In the lab, CoF2 (P42/mnm) shows a volume of 11.68 Å³/atom (diffraction). cobalt difluoride [P4_2/mnm] was studied in PW91, where its mean atomic volume equals 12.0 Å^3/atom.